DFT results

According to PET-OMat-S+D3(BJ) (machine-learned potential), beta-As2Te3 (space group R-3m) has a volume of 27 Å3/atom. Experimentally, As2Te3 (C2/m) has a volume of 28.45 Å³/atom (diffraction). At the r2SCAN+D3(BJ)-ATM level, Zr5Al4 (space group P63/mcm) shows a volume of 20 Å3/atom. According to PBEsol, PbZnSSe (space group #10) has a volume of 22 Å3/atom. According to r2SCAN+D3(BJ), C₁₄H₁₀Br₂ (space group #14) has a volume of 11 Å3/atom. Measurements on it find a volume of 11.83 Å³/atom (293 K, diffraction). According to r2SCAN+rVV10, Ni₄Cd₃Al (space group #139) has a volume of 14 Å3/atom. At the PBEsol level, MgFe₂B₂ (space group #139) shows a volume of 10 Å3/atom. According to r²SCAN, Cu₈Al (space group #139) has a volume of 12 Å3/atom. At the r²SCAN level, Ti₃Ru₂Cu (space group #139) (I4/mmm-type order, 67% pairs of dissimilar atoms) shows a volume of 14 Å3/atom. At the PBEsol level, Ca3Mg2Au2P4 (space group P-3m1) shows a volume of 21 Å3/atom. At the r²SCAN level, ReFe₆Ge₆ (space group #191) shows a volume of 14 Å3/atom. At the PBEsol level, Ti2WCr2Mo (space group C2/m) shows a volume of 15 Å3/atom. At the HSE06+D3 level, Kr (space group Fm-3m) shows a volume of 55 Å3/atom. According to r2SCAN+D4, C14H12N2S4 (space group P-1) has a volume of 11 Å3/atom. At the PBEsol level, WGe2 (space group I4/mmm) shows a volume of 15 Å3/atom. According to PET-OMat-S (machine-learned potential), LiVRuSi (space group #216) has a volume of 13 Å3/atom. At the CHGNet 0.3.0+D3(BJ) (machine-learned potential) level, beta-oxygen (O) (at p = 1 GPa) shows a volume of 18 Å3/atom. According to SevenNet-0 (machine-learned potential), Pt₉LiAg₂ (space group #164) (under biaxial strain of -0.8% in the (0001) plane) has a volume of 16 Å3/atom. According to PET-MAD-S 1.6 (machine-learned potential), BeAg₂SnSe₄ (space group #121) has a volume of 24 Å3/atom. At the PBEsol level, Mn₂RuGa (space group #123) (at p = 8 GPa) shows a volume of 12 Å3/atom. According to r²SCAN, Ta6C3N (space group R3) has a volume of 13 Å3/atom. According to GFN1-xTB (tight binding), B₅AlP₅As (space group #156) (+1.5% [112̄0] uniaxial strain) has a volume of 14 Å3/atom. At the CHGNet 0.3.0 (machine-learned potential) level, CoNi₃ (space group #187) shows a volume of 11 Å3/atom. According to EAM (force field), Fe2Pd3Ni3 (space group Pm) has a volume of 13 Å3/atom. At the r²SCAN level, YbPd₂Pt (space group #123) (under biaxial strain of +1.6% in the (001) plane) (remark: doubtful) shows a volume of 17 Å3/atom.